DFT results

Formula  Symmetry  System  Functional  Remark  Result  experimental value
monoclinic Ag₃HgBr₃  C2/m  -  DFT-HSE06  -  computed least direct gap 1.92 eV  -
orthorhombic SrSCl  Immm  -  r²SCAN+rVV10  -  volume 27.1 Å³/atom  -
monoclinic Sc₂NiGe  P2₁/m  -  DFT-PBEsol  -  lowest plasma frequency of any direction 0.91 eV; highest plasma frequency of any direction 2.75 eV; plasma frequency along a 1.29 eV; plasma frequency along b 1.59 eV; plasma frequency along c 2.75 eV; root-mean-square Fermi velocity 3.14 10⁵ m/s  -
double perovskite lanthanum zinc titanate  -  -  DFT-HSE06  -  lattice thermal conductivity in its best direction at 300 K by the Boltzmann equation in HSE06 3.52 W/(m K)  -
tetragonal MgHgZn₂Se₄  I4̄2m  -  derived from AMSET without the carriers' screening of phonons (r²SCAN's bands fitted to HSE06's, with spin-orbit coupling), and from the phonons' Boltzmann equation (r²SCAN+rVV10)  -  peak figure of merit with electrons at 600 K for the lattice scaled from 300 K 0.163  -
orthorhombic Cd₅Se₄S  Imm2  (100)-oriented surface  r²SCAN+rVV10  -  surface energy 0.49 J/m2  -
tetragonal Fe₁₃Co₃  P4/mmm  -  DFT-r2SCAN  -  density 8.16 g/cm³; energy above competing phases 6 meV/atom; cohesive energy 4.77 eV/atom; states at Fermi level 0.45 per eV per atom  -
tetragonal Hg₂SnSiP₄  I4̄  -  DFT-r2SCAN  -  lattice thermal conductivity along a at 300 K by the Boltzmann equation in r2SCAN 2.04 W/(m K); lattice thermal conductivity along b at 300 K by the Boltzmann equation in r2SCAN 2.04 W/(m K); lattice thermal conductivity along c at 300 K by the Boltzmann equation in r2SCAN 1.73 W/(m K); free path beyond which half of the heat is carried at 300 K by the Boltzmann equation in r2SCAN 83.7 nm; mean lattice thermal conductivity with one isotope of each element at 300 K by the Boltzmann equation in r2SCAN 1.96 W/(m K); share of the heat-carrying phonons' scattering that is by four-phonon collisions at 300 K by the Boltzmann equation in r2SCAN 26.8 %  -
orthorhombic Zn₃MoN₄  Pmn2₁  -  G0W0 with spin-orbit coupling  -  computed band gap 3.33 eV  -
monoclinic Ca₂ZnSe₃  Cc  -  r²SCAN+rVV10  -  shear modulus 25 GPa; Young's modulus 61 GPa  -
orthorhombic TlBr₂  Pnna  -  strained cells' levels (r²SCAN, without spin-orbit coupling)  -  holes' deformation potential 2.3 eV  -
orthorhombic Na₃VOS₃  Pnma  -  r²SCAN+rVV10  -  density 2.34 g/cm³; energy above competing phases -24 meV/atom; cohesive energy 4.12 eV/atom  -
orthorhombic Tc₂Fe₃Al₃  Immm  -  DFT-r2SCAN  -  formation energy -0.17 eV/atom  -
BeCdSn2P4  I-4  -  r²SCANh, of the electrons alone, at long wavelengths  -  birefringence 0.017; refractive index 3.099  -
tetragonal Hg₂SnS₄  I4̄2m  -  r²SCAN+rVV10  -  shear modulus 12 GPa; Young's modulus 32 GPa  -
Ti₂InN MAX phase  -  -  linear response in r²SCAN  -  electron-phonon coupling λ 0.45  -
Zr2Ge  I4/mcm  (001) surface  DFT-PBEsol  -  surface energy 2.11 J/m2  -
tetragonal Ga₂SiTe  I4̄2d  -  HSEsol  -  computed band gap 1.33 eV  -
Hf3PtN  Cmcm  -  Boltzmann equation in r²SCAN  -  share of the lattice thermal conductivity that is tunnelling between modes at 300 K by the Boltzmann equation in r2SCAN 1.80 %; mean width of the phonons, as a share of their frequency, at 300 K by the Boltzmann equation in r2SCAN 0.75 %  -
orthorhombic Y₂Cu₂Si₃  Cmcm  -  anisotropic Eliashberg theory in r²SCAN  -  superconducting temperature by anisotropic Eliashberg theory in r2SCAN, with any correction for spin-orbit coupling 0.0 K  -
huanzalaite (magnesium tungsten oxide)  -  gap: HSE06, wavelength: 1000, thickness: 500  r²SCAN with independent particles and HSE06's gap, where absorption reaches 1 per μm  by direct transitions alone, 0.09 eV above the indirect gap  photon energy at which absorption reaches 1 per μm 5.05 eV  -
rhombohedral Sc₂O₃ (scandium(III) oxide)  R3̄c  -  Boltzmann equation in r²SCAN  -  share of the lattice thermal conductivity that is tunnelling between modes at 300 K by the Boltzmann equation in r2SCAN 3.11 %; ratio of the best direction's lattice thermal conductivity to the worst's at 300 K by the Boltzmann equation in r2SCAN 1.00; lattice thermal conductivity in its worst direction at 300 K by the Boltzmann equation in r2SCAN 15.52 W/(m K); mean width of the phonons, as a share of their frequency, at 300 K by the Boltzmann equation in r2SCAN 1.39 %; mean lattice thermal conductivity in r2SCAN at 300 K 15.52 W/(m K)  Sc2O3 (Ia-3): thermal conductivity = 17 W/(m K) (polycrystal, 300 K)
orthorhombic Sc₃GeAs₂  Immm  -  DFT-r2SCAN  -  root-mean-square Fermi velocity 5.84 10⁵ m/s; plasma frequency along a 4.30 eV; plasma frequency along b 3.72 eV; plasma frequency along c 3.22 eV  -
hexagonal Ni₃InSn₂  P6/mmm  -  DFT-PBEsol  -  formation energy -0.29 eV/atom  -